Simulation summary

Task: estimate the PBE result for BaLi4La (space group No. 216) (remark: doubtful: it includes the strain energy of another functional's geometry).
Answer: energy of formation 0.1 eV per atom

Q: What does rev-vdW-DF2 give for Zr3NbC4 (space group Pm-3m)?
A: The volume is 12 Å³ per atom.

Q: What does LDA give for Cd4Rh2HgSi (space group No. 160)?
A: The volume is 19 Å³ per atom.

Task: estimate the PBEsol result for SrZrPt2Bi2 (space group R3m) (+2.25% biaxial strain in the (0001) plane, other dimensions held).
Answer: density of states within about 0.2 eV of the Fermi level 0.140 states/eV per atom, energy relative to the unstrained cell 15.12 meV/atom and mean in-plane stress, positive in tension 4.158 GPa

Q: What does PET-OMat-S (machine-learned potential) give for L10 NiFe (space group P4/mmm) (+1% biaxial strain in the (001) plane, other dimensions held)?
A: The lowest optical phonon at the zone centre (negative if imaginary) is 198.0 cm⁻¹.

Task: estimate the PBE result for germanium oxide (space group No. 15) (+1.6% equibiaxial strain in (001)).
Answer: longest distance from Ge to its first shell of neighbours 1.770 Å and strain normal to the (001) plane -0.245 %

Task: estimate the GW (G0W0@PBE) result for GaAl3N4 (space group Pm) (+2% biaxial strain in the (010) plane).
Answer: calculated band gap 4.8 eV
Experiment gives Al0.75Ga0.25N (alloy, wurtzite, P63mc) a band gap of 5.25 eV (film, 300 K, deep-UV photoluminescence).

Q: What does rev-vdW-DF2 give for scandium aluminate (space group No. 160) (uniaxially strained by +1% along [11-20])?
A: The hole mass (harmonic mean over directions) is 0.896 m_e, the energy relative to the unstrained cell is 0.616 meV/atom and the uniaxial stress, positive in tension is 2.102 GPa.